CuLaO2 (P3m1, no. 156)
functional: PBE
formation enthalpy: -2.0 eV per atom

IrWO6 (P4/mmm, no. 123)
functional: PET-OMat-S (machine-learned potential)
average volume per atom: 14 Å³ per atom

B35 iron monogermanide, spin polarisation off
functional: PBEsol
energy difference E − E(FM start): 198.1 meV per Fe atom

PbSiN2 (P3m1, no. 156), under biaxial strain of -0.5% in the (0001) plane
functional: LDA
remark: doubtful
effective mass of electrons: 0.58 m0

ordered Ta0.5Nb0.5C (P3m1, no. 156), in the TaNbN2 lattice
functional: PBEsol
nearest-neighbor distance averaged over all atoms: 2.037 Å
average distance from the C site to its 4 nearest neighbors: 2.047 Å

Pt3Fe (C2/m)
functional: WC
remark: not the ground state
N(E) within ~0.2 eV of EF: 1.082 states/eV per atom
average band velocity magnitude at EF: 3.437 10⁵ m/s
DOS spin polarization near EF: -21.24 %
largest atomic spin magnetic moment: 3.025 Bohr magnetons
expt.: Pt3Fe (Cu3Au type, Pm-3m): ordered moment = 3.3 μB (for Fe, atomically ordered, neutron diffraction)

galena (lead monosulfide) (Fm-3m, no. 225)
functional: LDA
average volume per atom: 25 Å³ per atom
expt.: volume = 26.15 Å³/atom (diffraction)

AgCu2Au (P3m1)
functional: PBE
calculated band-gap energy: 0.0 eV